DFT results

crystal, space group, case, method, remark, cell volume per atom [Å³ per atom], experimental value
CaAuBi, No. 194, at 8 GPa, r²SCAN, -, 23.7, CaAuBi (F-43m) at ambient pressure: volume 26.80 Å³/atom (diffraction)
Cs2CrClBr5, No. 107, no spin, PBEsol, -, 31.3, -
ZnBiAlSeTe3, No. 1, -, PBEsol, -, 30.3, -
PdPbI6, No. 166, -, LAK, -, 44.3, -
Ni2AgCu2Al5, No. 12, -, SevenNet-0 (machine-learned potential), -, 14.4, -
Ni2Ag4Cu3Sn3, No. 156, -, r²SCAN, -, 16.0, -
PbSnZn2S4, R3m, -, PBEsol, -, 19.9, -
VSe2, No. 164, no spin, r²SCAN+D3(BJ), -, 19.7, -
CdZr3N, No. 63, -, MACE-MPA-0 (machine-learned potential), -, 18.4, -
Ge3Si3C2, No. 25, -1.2% uniaxial strain along [001], r²SCAN, -, 15.8, -
rutile SnO2, No. 136, -, HSE06, -, 12.0, volume 11.92 Å³/atom (diffraction)
MnPd3Cu4, No. 71, -, PBEsol, -, 12.9, -
C4H2N2Se4, No. 14, at 4.5 GPa, r²SCAN+rVV10, -, 13.0, -
Al6Se5S, No. 156, +3% biaxial strain in the (0001) plane, MACE-MPA-0+D3(BJ) (machine-learned potential), -, 25.2, -
Hf2MnCo3, No. 166, -, PBEsol, -, 13.2, -
Nb4RhCu, No. 65, -, PBEsol, -, 16.1, -
Sc5SeS4, Immm, -0.5% uniaxial strain along [100], PBEsol, -, 17.5, -
K2UO4, No. 139, +3% biaxial strain in the (100) plane, MACE-MPA-0 (machine-learned potential), -, 19.3, unstrained K2UO4 (I4/mmm): volume 17.62 Å³/atom (diffraction)
RbRaF6, No. 200, -, r²SCAN+SOC, -, 17.5, -
LaZn2, Imma, -, PBEsol, -, 21.0, volume 23.00 Å³/atom (diffraction)
CuSeO3, P21/m, -, SevenNet-0 (machine-learned potential), -, 12.3, CuSeO3 (P-1): volume 13.20 Å³/atom (diffraction)
La3Ga5SnO14, No. 150, -3% biaxial strain in the (0001) plane, PBEsol, -, 12.7, unstrained La3Ga5SnO14 (P321): volume 13.19 Å³/atom (diffraction)
RbTe, No. 55, -, HSE06, -, 41.0, -
C6H11NSe5, P1, at 4 GPa, r²SCAN+D3(BJ)-ATM, -, 10.8, -
LuGaB2O6, No. 148, -3% biaxial strain in the (0001) plane, SevenNet-0 (machine-learned potential), -, 9.8, -
Sc3Ir4Zn, R-3m, -, r²SCAN, -, 15.9, -
Li2BeSnSe4, No. 82, at 0.5 GPa, rev-vdW-DF2, -, 22.8, -
GaAlNSb, No. 8, Cm order with 50% unlike pairs, r²SCAN, -, 18.4, -
TaPt2, No. 227, -, r²SCAN, -, 16.4, TaPt2 (Cmcm): volume 15.90 Å³/atom (diffraction)
Pd2Se, No. 194, -, PBEsol, -, 16.9, -
L12 PuPd3, No. 221, -, PET-OMat-S (machine-learned potential), not the ground state, 17.8, volume 17.29 Å³/atom (diffraction)
C12H8O4S4, No. 20, +1.2% biaxial strain in the (001) plane, r²SCAN+D3(BJ), -, 10.9, "unstrained C12H8O4S4 (C2221): volume 11.22 Å³/atom (293 K, diffraction)"